First-principles data

r2SCAN gives ZrRuO4 in P2_1/c a volume of 11.8 Å³ per atom. r2SCAN gives Mo2PdCu in Pmma a volume of 14.5 Å³ per atom. r²SCAN+U gives magnesium molybdate in P-42_1m (NM calculation) a volume of 10.9 Å³ per atom. When MgMoO4 (C2/m) is measured, the volume is 13.23 Å³/atom (293 K, diffraction). rev-vdW-DF2 predicts that (CH3F)2(Cl2) in C2/m has a volume of 13.4 Å³ per atom. r²SCAN+rVV10 gives TiNi3Sb4 in P3m1 a volume of 18.7 Å³ per atom. r²SCAN+rVV10 predicts that Ge4S7F2 in C2 has a volume of 22.5 Å³ per atom. revTPSS predicts that cubic cobalt diselenide has a volume of 16.1 Å³ per atom. When it is measured, the volume is 16.76 Å³/atom (diffraction). r²SCAN+rVV10 predicts that diiron arsenide in Pmmn has a volume of 13.6 Å³ per atom. Experiment gives Fe2As (P4/nmm) a volume of 13.10 Å³/atom (diffraction).